PBEsol predicts that the (001) surface of VCr2O6 [P42/mnm] (17.1 Å film) has a calculated band gap of 0.00 eV.
PBEsol gives cubic Sr$_2$NiWO$_6$ [#225] a calculated band gap of 0.87 eV. Measurements on Sr2NiWO6 (I4/m) find a band gap of 3.3 eV (powder, UV-vis diffuse reflectance).
rev-vdW-DF2 gives monoclinic InSe [#12] a calculated band gap of 0.68 eV. When InSe (rhombohedral, R3m) is measured, the band gap is 1.32 eV (indirect).
HSE06@PBE predicts that a nanosheet of monoclinic Sb$_4$SSe$_2$Te$_3$ [#8] (1 layer thick) has a calculated band gap of 1.04 eV.
PBE0@PBE predicts that cubic MgZn$_3$O$_4$ [#221] has a calculated band gap of 3.50 eV. When Mg0.25Zn0.75O (alloy, wurtzite, P63mc) is measured, the band gap is 3.8 eV (film, 300 K, optical absorption).
PBEsol gives ilmenite-type NiTiO$_3$ a calculated band gap of 0.77 eV.
r²SCAN+D3(BJ) predicts that the (11-20) surface of RbSrCO3F [P-6m2] (7.9 Å film) has a calculated band gap of 4.20 eV.
optB88-vdW predicts that hexagonal ReRu$_3$(0001) [#194] (8.6 Å thin film) has a calculated band gap of 0.00 eV.
HSEsol gives a nanosheet of Pt$_4$Se$_3$S$_3$Te$_2$ a calculated band gap of 0.41 eV.
rev-vdW-DF2 predicts that a (110)-oriented film of ScAg (thickness of about 10 Å, with substitution of the outermost Sc by Li) has a calculated band gap of 0.00 eV.
PBE0@PBE predicts that zinc-blende GaP [F-43m] has a calculated band gap of 2.98 eV. When GaP (F-43m) is measured, the band gap is 2.26 eV (cubic, 300 K).
non-SCC DFTB+LJ (tight binding) gives rhombohedral BN a calculated band gap of 3.94 eV. As measured, BN (R3m) has an optical gap of 5.95 eV (3-layer polytype, 8 K, micro-photoluminescence).